| crystal | symmetry | case | method | result | observed |
|---|---|---|---|---|---|
| Mn5CoNi | R3m, no. 160 | +1% biaxial strain in the (0001) plane | MEAM (force field) | volume 12 Å³ per atom | - |
| Hf2Ge | I4/mcm | - | r2SCAN | lattice constant a 6.596 Å; lattice constant c 5.294 Å; density 12.39 g/cm³; mean distance to the nearest neighbour 2.764 Å; shortest distance from Hf to its first shell of neighbours 2.823 Å; longest distance from Hf to its first shell of neighbours 3.526 Å | a = 6.595 Å (polycrystal, powder X-ray diffraction) |